Formula  Symmetry  Case  experimental value  Functional  Result
ScNaS2  P6_3/mmc  -  -  DFT (PBEsol)  VRH shear modulus G 31.36 GPa; E_Hill 79.24 GPa; elastic stiffness c11 117.2 GPa; elastic stiffness c12 33.78 GPa; elastic stiffness c13 27.04 GPa
cubic CdS  F-43m  +2% uniaxial strain along [110]  unstrained CdS (wurtzite, P63mc): electron mass = 0.21 m_e (300 K)  optB88-vdW  CBM effective mass 0.10 m0
NiCuCo4W2  P4/nmm  on the lattice of W2Rh4CuNi  -  r2SCAN meta-GGA  mean nearest-neighbour distance 2.635 angstrom; average Co-site bond length (12 nearest neighbors) 2.679 angstrom
C7H11NO5  P-1  -1% uniaxial strain along [010]  -  HSE06+D3(BJ)  calculated minimum direct energy gap 3.966 eV; σ (uniaxial, tension positive) -0.141 GPa
In5Au3Ag3Pd  P3m1  -  -  DFT (PBEsol)  E_f -0.07 eV atom⁻¹
In7Cu4Co  Cmm2  -  -  r2SCAN meta-GGA  total magnetic moment per atom 0.12 Bohr magnetons per atom
Pb5HgSe3Te3  P3m1  -  -  CAM-B3LYP  calculated minimum direct energy gap 3.147 eV
Al5Ga3N8  C222  -0.75% uniaxial strain along [100]  -  HSE06 hybrid DFT  calculated minimum direct energy gap 3.735 eV; E(ε) − E(0) 0.847 meV per atom; σ (uniaxial, tension positive) -3.986 GPa
In2PdF5  P4/mmm  -  -  SevenNet-l3i5 (machine-learned potential)  lowest zone-center optical phonon frequency (negative if imaginary) -98.76 cm-1
RuTi6TeSe  P-6  -  -  DFT (PBEsol)  volume 16.5 Å3/atom
RhPtCa2Si2  P2_1/m  +1.5% biaxial strain in the (001) plane  -  rSCAN  density of states within about 0.4 eV of the Fermi energy 0.529 states/eV per atom
Cu  I4/mmm  -  Cu (Fm-3m): volume = 11.81 Å³/atom (diffraction)  DFT (PBEsol)  volume 11.4 Å3/atom